Formula  Space group  System  Theory  Remark  Result  observed
Ag5Cu  P4/mmm  -  MS-PBEl  -  near-Fermi-level density of states (DOS, window half-width ≈ 0.2 eV) 0.272 states/eV per atom  -
Rh$_3$Al  I4/mmm, No. 139  -  SCAN  -  near-Fermi-level density of states (DOS, window half-width ≈ 0.2 eV) 0.685 states/eV per atom; average band velocity magnitude at E$_F$ 2.534 10⁵ m/s  -
MgPt$_5$  Cmmm, No. 65  uniaxial [100] strain of +1.5%, laterally clamped  BLYP  -  near-Fermi-level density of states (DOS, window half-width ≈ 0.2 eV) 0.827 states/eV per atom  -
SrMgAl$_3$  I$\bar{4}$m2, No. 119  -  DFT (PBEsol)  -  near-Fermi-level density of states (DOS, window half-width ≈ 0.2 eV) 0.270 states/eV per atom; G$_{VRH}$ 38.72 GPa; Young's modulus E in the Hill approximation 92.68 GPa; C11 85.62 GPa; C12 34.10 GPa; C13 26.67 GPa  -
PtAu$_5$  Cmmm, No. 65  -2.4% (100) biaxial strain  r²SCAN+SOC  -  near-Fermi-level density of states (DOS, window half-width ≈ 0.2 eV) 0.281 states/eV per atom; E$_{strain}$ 9.198 meV per atom; mean biaxial stress (tension positive) -4.070 GPa  -
TiMo$_5$Ge$_2$  P$\bar{4}$m2, No. 115  -  TM  -  near-Fermi-level density of states (DOS, window half-width ≈ 0.2 eV) 0.465 states/eV per atom  -
Nb$_4$V$_3$Mo$_2$  P$\bar{3}$m1, No. 164  -  HISS  -  near-Fermi-level density of states (DOS, window half-width ≈ 0.2 eV) 0.816 states/eV per atom  -
gamma-TiAl  P4/mmm, No. 123  -3% strain applied along the [001] axis  DFT-LDA  -  near-Fermi-level density of states (DOS, window half-width ≈ 0.2 eV) 0.887 states/eV per atom; average band velocity magnitude at E$_F$ 3.723 10⁵ m/s; E$_{strain}$ 3.541 meV per atom; σ (uniaxial, tension positive) -2.504 GPa  -
Pt$_7$Ag  Fm$\bar{3}$m, No. 225  in the unit cell of Pt$_7$Ni  AM05  doubtful  near-Fermi-level density of states (DOS, window half-width ≈ 0.2 eV) 1.229 states/eV per atom  -
Ca$_2$RuGaN  P4/mmm, No. 123  -  r2SCAN meta-GGA  -  near-Fermi-level density of states (DOS, window half-width ≈ 0.2 eV) 0.283 states/eV per atom  -
InBi  P4/nmm, No. 129  -  HLE17  -  near-Fermi-level density of states (DOS, window half-width ≈ 0.2 eV) 0.261 states/eV per atom; average band velocity magnitude at E$_F$ 6.649 10⁵ m/s  -
TaMoRu4Pt2  I4/mmm  -  r2SCAN meta-GGA  -  near-Fermi-level density of states (DOS, window half-width ≈ 0.2 eV) 0.537 states/eV per atom  -
Nb$_3$TiRh$_2$  P4mm, No. 99  -  r2SCAN meta-GGA  -  near-Fermi-level density of states (DOS, window half-width ≈ 0.2 eV) 0.904 states/eV per atom  -
MnPtCu$_2$  I4/mmm, No. 139  -  WC  -  near-Fermi-level density of states (DOS, window half-width ≈ 0.2 eV) 0.422 states/eV per atom; average band velocity magnitude at E$_F$ 5.829 10⁵ m/s; spin polarization around the Fermi energy -14.82 %; maximum local spin moment 3.676 Bohr magnetons  -
W$_6$PtGa  Pm$\bar{3}$, No. 200  -  OFR2  doubtful  near-Fermi-level density of states (DOS, window half-width ≈ 0.2 eV) 0.457 states/eV per atom  -
LaWF$_6$  Fm$\bar{3}$m, No. 225  -  r²SCAN+SOC  -  near-Fermi-level density of states (DOS, window half-width ≈ 0.2 eV) 1.176 states/eV per atom  -
TiIrGe  P-6m2  -  AM05  -  near-Fermi-level density of states (DOS, window half-width ≈ 0.2 eV) 0.645 states/eV per atom; average band velocity magnitude at E$_F$ 4.350 10⁵ m/s  -
Nb$_3$Cu$_2$Al  P4/mmm, No. 123  -  vdW-DF-cx  -  near-Fermi-level density of states (DOS, window half-width ≈ 0.2 eV) 0.658 states/eV per atom  -
Heusler LiIrGa$_2$  -  -  SG4  -  near-Fermi-level density of states (DOS, window half-width ≈ 0.2 eV) 0.379 states/eV per atom; average band velocity magnitude at E$_F$ 8.226 10⁵ m/s; ħω_p (directional average) 7.410 eV; ⟨ρλ⟩ (orientational average) 8.129 10⁻¹⁶ Ω m²  -
rocksalt TaC  -  +1.5% strain applied along the [110] axis  r²SCAN+SOC  -  near-Fermi-level density of states (DOS, window half-width ≈ 0.2 eV) 0.304 states/eV per atom; average band velocity magnitude at E$_F$ 9.801 10⁵ m/s; ħω_p (directional average) 8.361 eV; ⟨ρλ⟩ (orientational average) 7.055 10⁻¹⁶ Ω m²; E$_{strain}$ 3.502 meV per atom; σ (uniaxial, tension positive) 6.966 GPa  unstrained TaC (Fm-3m): plasma energy 7.9 eV (fit to optical phase data)
1T-TaS$_2$  -  +1.2% strain applied along the [11$\bar{2}$0] axis  r²SCAN+D3(BJ)  -  near-Fermi-level density of states (DOS, window half-width ≈ 0.2 eV) 0.523 states/eV per atom; average band velocity magnitude at E$_F$ 5.174 10⁵ m/s; E$_{strain}$ 1.385 meV per atom; σ (uniaxial, tension positive) 1.821 GPa  -
Sr2TiAlO6  Fm-3m  on the lattice of Sr2ZrAlO6  DFT-LDA  -  near-Fermi-level density of states (DOS, window half-width ≈ 0.2 eV) 0.451 states/eV per atom  -
In$_4$N$_3$Sb  P3m1, No. 156  -  BEEF-vdW  -  near-Fermi-level density of states (DOS, window half-width ≈ 0.2 eV) 0.191 states/eV per atom  -
TaPt  Cmcm, No. 63  +3% (010) biaxial strain  r²SCAN+SOC  -  near-Fermi-level density of states (DOS, window half-width ≈ 0.2 eV) 0.694 states/eV per atom; average band velocity magnitude at E$_F$ 3.334 10⁵ m/s; E$_{strain}$ 34.07 meV per atom; mean biaxial stress (tension positive) 10.71 GPa  -
B11 TiAu  P4/nmm  +0.8% uniaxial strain along [001]  r2SCAN meta-GGA  -  near-Fermi-level density of states (DOS, window half-width ≈ 0.2 eV) 0.500 states/eV per atom; average band velocity magnitude at E$_F$ 4.474 10⁵ m/s; E$_{strain}$ 0.399 meV per atom; σ (uniaxial, tension positive) 0.934 GPa  -
Pd$_7$Fe  Fm$\bar{3}$m, No. 225  -  r2SCAN meta-GGA  -  near-Fermi-level density of states (DOS, window half-width ≈ 0.2 eV) 1.013 states/eV per atom; spin polarization around the Fermi energy -66.11 %; maximum local spin moment 3.634 Bohr magnetons  -
Ga3AlAs2Bi2  Cmm2  on the lattice of Ga3AlAs2Sb2  DFT (PBEsol)  -  near-Fermi-level density of states (DOS, window half-width ≈ 0.2 eV) 0.035 states/eV per atom  -
ZrTa$_2$C$_3$  Immm, No. 71  -  TM  -  near-Fermi-level density of states (DOS, window half-width ≈ 0.2 eV) 0.287 states/eV per atom  -
PdAl$_2$  Fm$\bar{3}$m, No. 225  +3.6% (001) biaxial strain  DFT (PBEsol)  -  near-Fermi-level density of states (DOS, window half-width ≈ 0.2 eV) 0.393 states/eV per atom; average band velocity magnitude at E$_F$ 10.24 10⁵ m/s; E$_{strain}$ 19.41 meV per atom; mean biaxial stress (tension positive) 4.942 GPa  -
WRuCo2  P4/mmm  -  DFT (PBEsol)  -  near-Fermi-level density of states (DOS, window half-width ≈ 0.2 eV) 0.824 states/eV per atom; average band velocity magnitude at E$_F$ 3.137 10⁵ m/s; G$_{VRH}$ 176.1 GPa; Young's modulus E in the Hill approximation 445.7 GPa; C11 479.4 GPa; C12 273.9 GPa  -
MgCd2Sn2Se5  R3m  -  r2SCAN meta-GGA  -  near-Fermi-level density of states (DOS, window half-width ≈ 0.2 eV) 0.020 states/eV per atom  -
Ru6Ge2Si  P-6  -  HSEsol  -  near-Fermi-level density of states (DOS, window half-width ≈ 0.2 eV) 0.281 states/eV per atom  -